## rhombohedral indium monotelluride (space group R3m)
HSE06@PBE results
calculated Eg^dir: 0.673 eV
expt.: InTe (tetragonal TlSe-type, I4/mcm): band gap = 0.4 eV (77 K, scanning tunnelling spectroscopy)

## PtNiS2 (space group Pmmm), +1.5% biaxial strain in the (001) plane
PBEsol results
remark: doubtful
electronic density of states near the Fermi level (within about 0.2 eV): 0.172 states/eV per atom
average electron speed at the Fermi level: 2.418 10⁵ m/s

## tetragonal lithium gallate (space group P4/mmm)
MACE-MPA-0 (machine-learned potential) results
total energy with respect to the R-3m structure: 165.4 meV per atom

## A15 Nb3Pt (space group Pm-3n), +3% biaxial strain in the (111) plane
PBE results
calculated electronic band gap: 0.00 eV
expt.: unstrained Nb3Pt (A15, Pm-3n): band gap = 0 eV (a metal, no gap)

## cubic potassium hexafluorosilicate (space group Fm-3m), (111)-plane biaxial strain: -0.5%
HSE06@PBE results
calculated electronic band gap: 10.47 eV
expt.: unstrained K2SiF6 (Fm-3m): optical gap = 9.6 eV (powder, 7.3 K, exciton peak in synchrotron VUV luminescence excitation spectrum)

## tetragonal Ca2FeNbO6 (space group P4/mmm)
r2SCAN results
remark: doubtful: it includes the strain energy of another functional's geometry
E_f: -2.76 eV atom⁻¹

## Ruddlesden-Popper Sr2ZrO4, +1% axial strain in the [110] direction
SevenNet-l3i5 (machine-learned potential) results
V/N: 16.1 Å³ per atom

## monoclinic GeSi5C6 (space group Cm)
PET-OMAD-S+D3(BJ) (machine-learned potential) results
V/N: 10.4 Å³ per atom

## rhombohedral manganese selenide (space group R-3m), (0001)-plane biaxial strain: +2%
r2SCAN results
maximum spin magnetic moment on a single atom: 4.366 μB

## orthorhombic lead zirconate (space group Amm2), -2.4% axial strain in the [100] direction
PBE results
maximum distance from Pb to its first-shell neighbors: 2.641 Å
average lateral strain: 0.821 %

## orthorhombic ZrSi2O6 (space group C222), pressurized to 3 GPa
PBEsol results
lattice parameter a: 5.142 Å
lattice parameter b: 9.784 Å
c lattice constant: 5.968 Å
density: 2.692 g/cm^3
⟨dNN⟩: 1.649 Å
average nearest-neighbor distance at the 4-coordinate Zr site: 1.936 Å

## tetragonal TaMoC2 (space group P4/mmm)
r2SCAN results
E_f: -0.31 eV atom⁻¹

## Na2AlBC2 (space group P-6m2), at 4 GPa
LDA results
remark: doubtful; without LO-TO splitting
top zone-centre optical mode: 1027 1/cm

## tetragonal CrNi4 (space group I4/m), at the lattice parameters of NbNi4
PBEsol results
remark: doubtful
magnetization M: 0.07 μB/atom

## monoclinic Pd2Ni2GeSi3 (space group Pm), under biaxial strain of -1.5% in the (001) plane, other dimensions fixed
PBE results
⟨dNN⟩: 2.341 Å
minimum first-shell distance around Ge: 2.400 Å
maximum distance from Ge to its first-shell neighbors: 2.649 Å

## tetragonal Sr3AlNbO7 (space group I4mm), (001)-plane biaxial strain: +0.5%
PBEsol results
strain energy: 0.511 meV per atom
average in-plane normal stress (+ tensile, − compressive): 1.378 GPa

## Cs2Ge2Cl3I3 (space group P-4m2)
PET-OMAD-S (machine-learned potential) results
min. optical phonon freq. at Γ (imag. as negative): -169.8 1/cm

## tetragonal Ga2PSb (space group P-4m2)
LDA results
remark: doubtful: the gap is so narrow that the bands may be crossed or inverted
calculated electronic band gap: 0.11 eV

## tetragonal Co2HfSi2 (space group I4/mmm)
PBE results
V/N: 13.4 Å³ per atom

## orthorhombic TaNb2P3 (space group Cmmm)
PBEsol results
density: 8.014 g/cm^3
⟨dNN⟩: 2.434 Å
lattice parameter a: 4.786 Å
lattice parameter b: 16.63 Å
c lattice constant: 4.786 Å

## Ga5Al3P4As4 (space group R3m), +1% biaxial strain in the (10-10) plane
MACE-MPA-0 (machine-learned potential) results
V/N: 22.4 Å³ per atom

## rhombohedral zinc germanium nitride (space group R3m), (0001)-plane biaxial strain: -1.6%
LDA results
min. optical phonon freq. at Γ (imag. as negative): 120.5 1/cm

## orthorhombic CaMgAsBr (space group Pmm2), pressurized to 3 GPa
PBE results
V/N: 24.0 Å³ per atom

## orthorhombic HfNb2TiO8 (space group Cmm2), -1.5% axial strain in the [001] direction
LAK results
remark: doubtful: the run may have ended in a false, metastable or unconverged electronic or spin state
magnetization M: 0.01 μB/atom

## orthorhombic BaScO2I (space group Cmcm)
HSE06 results
calculated electronic band gap: 4.16 eV

## tetragonal Zr2TiSiO8 (space group I-4m2), (001)-plane biaxial strain: +2%
MACE-MPA-0 (machine-learned potential) results
V/N: 12.4 Å³ per atom

## tetragonal CsKSnCl6 (space group I-4m2)
PBEsol results
lattice parameter a: 7.184 Å
c lattice constant: 10.16 Å
density: 3.188 g/cm^3
⟨dNN⟩: 2.702 Å

## tetragonal Rb6BiAs (space group P4/mmm), pressurized to 1.5 GPa
PBE+D3 results
effective mass of electrons: 0.10 m0

## MgZn4S4Se (space group R3m), +4.5% uniaxial strain along [0001]
PBE results
average lateral strain: -0.988 %

## Fe3Pd5Ag2 (space group C2/m)
PBE results
calculated band gap on the k-point mesh, which may exceed the true gap (0 if below 0.1 eV): 0.00 eV

## trigonal ScAlN2 (space group P3m1), +3.6% axial strain in the [11-20] direction
vdW-DF2 results
V/N: 13.4 Å³ per atom

## monoclinic Rb6GaAlO6 (space group Cm), (001)-plane biaxial strain: -1.2%
PBE results
effective mass of electrons: 0.37 m0